Simulation summary

Calculations on La₃SbO₃F₃ in R3̄m with HSE06 hybrid DFT yield a calculated lowest direct bandgap of 2.43 eV.
With r2SCAN+U, we obtain for CaMn₂O₈ in P3̄m1 a ΔEf of -1.39 eV/atom.
With r2SCAN+U, we obtain for Be₂CrF₇ in Imma a ΔEf of -3.29 eV/atom.
With r2SCAN meta-GGA, we obtain for CrF3 in Fd-3m a maximum local magnetic moment of 2.38 μ_B, a magnetisation μ0M of 0.00 T and an energy advantage of parallel spin alignment over the best alternative arrangement of -11 meV per magnetic atom. Experimentally, CrF3 (R-3c) has an ordered moment of 3 μB (for Cr, 4.2 K).
Calculations on LiGe₂N₃ in Cmc2₁ (start: r²SCAN) with GW (G0W0@r2SCAN) yield a calculated band gap Eg of 4.78 eV. As measured, it has a band gap of 4.16 eV.
Calculations on Co₂FeSb₃O₁₂ in P2₁2₁2 with r2SCAN+U yield an atomic volume of 10.8 Å3/atom.
With r2SCAN+U, we obtain for Fe4SiO5(PO4)F in P2/m a current spin polarization along the optimal direction of 0.0 %, a maximum altermagnetic spin splitting of 0.00 eV and an average altermagnetic spin splitting of 0.000 eV.
Calculations on PbBi₂S₄ in C2/m with HSE06 hybrid DFT yield a calculated band gap Eg of 1.61 eV.